With SCAN, we obtain for cubic iron (Fe) in Fm-3m (remark: doubtful) an atomic volume of 9.8 A^3/atom. Experimentally, it has a volume of 11.58 Å³/atom (diffraction). With WC, we obtain for cubic boron arsenide in F-43m (+3% biaxial strain in the (001) plane) an effective mass of electrons of 0.30 mₑ. With LDA, we obtain for rhombohedral antimony in R-3m (at 2 GPa) (remark: doubtful) a density of states within about 0.2 eV of the Fermi energy of 0.122 states/eV per atom. With LDA, we obtain for cubic CaAuP in F-43m an atomic volume of 20.7 A^3/atom. In the lab, CaAuP (P63/mmc) shows a volume of 20.47 Å³/atom (diffraction). With PBEsol, we obtain for trigonal BaAlGeH in P3m1 (at 8 GPa) a relative change in volume ΔV/V_0 of -12.30 %. With LAK, we obtain for alpha-boron suboxide (-3% biaxial strain in the (0001) plane, other dimensions held) (remark: doubtful) a direction-averaged hole mass m_h (harmonic mean) of 0.558 mₑ. With PBEsol, we obtain for rocksaline MgMoN2 (at 8 GPa) a lattice parameter along the a axis of 2.873 angstrom, a cell length c of 10.39 angstrom, a mass density of 6.627 g/cc, a ⟨d_NN⟩ of 2.100 angstrom, a shortest Mg nearest-neighbour distance of 2.120 angstrom and a longest center-to-vertex distance in the Mg coordination polyhedron of 2.120 angstrom. When MgMoN2 (P63/mmc) at ambient pressure is measured, a = 2.924 Å (powder XRD). With PBEsol, we obtain for hexagonal rhenium diboride a formation energy from the elements of -0.47 eV atom⁻¹.